First-principles data

compound, space group, case, method, remark, VBM depth below vacuum [eV], lab value
rhombohedral Pb4SnSe4Te(11-20) surface, R3m, 4.3 Å thick film, PW91, -, 4.6, -
trigonal PbBrI, P3m1, "2D slab, 2L", rev-vdW-DF2, doubtful, 6.5, -
monoclinic Hf2S2SeTe, Pm, "2D slab, 2L", r2SCAN, -, 5.2, -
alpha-cristobalite SiO2, P41212, "(100) surface, 5.0 Å film", LDA, -, 8.6, SiO2 (amorphous): ionisation energy = 9.4 eV
tetradymite-type Sb2SeTe2, R-3m, "2D slab, 3L", HSE06, -, 4.8, -
Ag2AlGaAs2I2, C2, "(100) surface, 12.3 Å film", r2SCAN, -, 5.2, -
rhombohedral WS2, -, "2D slab, 3L", PBE+D3(BJ), doubtful, 5.0, "WS2 (R3m): ionisation energy = 5.74 eV (film, 1 layer)"
monoclinic ordered Cd0.75Zn0.25Te(010) surface, Cm, 11.3 Å thick film, revPBE+D3(BJ), -, 5.2, -
ceria (CeO2), -, "(111) surface, 9.3 Å thick film", PBEsol, -, 6.3, "CeO2 (Fm-3m): ionisation energy = 7.7 eV (film, (111) face, photoelectron spectroscopy)"
Si(110) surface, -, "hydrogen-terminated film, 9.6 Å thick", rev-vdW-DF2, -, 4.9, -
zincblende SiC(110) surface, -, "hydrogen-terminated film, 6.2 Å thick", PBE+D3(BJ), -, 5.2, -
LaAlO3, I4/mcm, "(100) surface, 10.8 Å film", PBE, -, 6.1, -
α-quartz GeO2(0001) surface, -, 5.7 Å thick film, PBE, -, 8.1, -
trigonal WSSe, P3m1, "2D slab, 2L", vdW-DF-cx, doubtful, 5.7, -
zinc-blende CdSe, F-43m, "(110) surface, 6.5 Å film", PBE+D3(BJ), -, 5.6, "CdSe (wurtzite, P63mc): ionisation energy = 6.62 eV ((110) face, photothreshold)"
monoclinic CuInSeS(010) surface, Cc, 11.9 Å thick film, PBEsol, -, 5.1, -
Ca4PAsI2, C2/m, "(010) surface, 10.9 Å film", PBE, -, 3.7, -
ordered GeS0.25Se0.75, -, "neutral Se vacancy (VSe) (site 2 of 3) in a sheet, 32-atom supercell", PBEsol, "doubtful: the k-points may have missed a band edge, or a crossing of bands", 4.4, -
rhombohedral InGaZnO4(11-20) surface, R3m, 8.4 Å thick film, r2SCAN, -, 6.2, -
SnPtTe4, -, "(110) film, about 11 Å thick ({100} on the underlying cubic axes), with Hf for the outermost Pt", r2SCAN, -, 5.1, -
Mo2S3Se, P2/m, "sheet, 1 layer", HSE06@PBE, doubtful, 5.7, -
Bi4Sb2Te9, Cm, "sheet, 1 layer", r²SCAN+D4, doubtful, 5.3, -
Li4CaMgSi2, R3m, "(11-20) surface, 6.7 Å film", r²SCAN+D4, -, 3.5, -
orthorhombic MgGeAs2(010) surface, Pna21, 8.4 Å thick film, PBEsol+D3, -, 5.2, -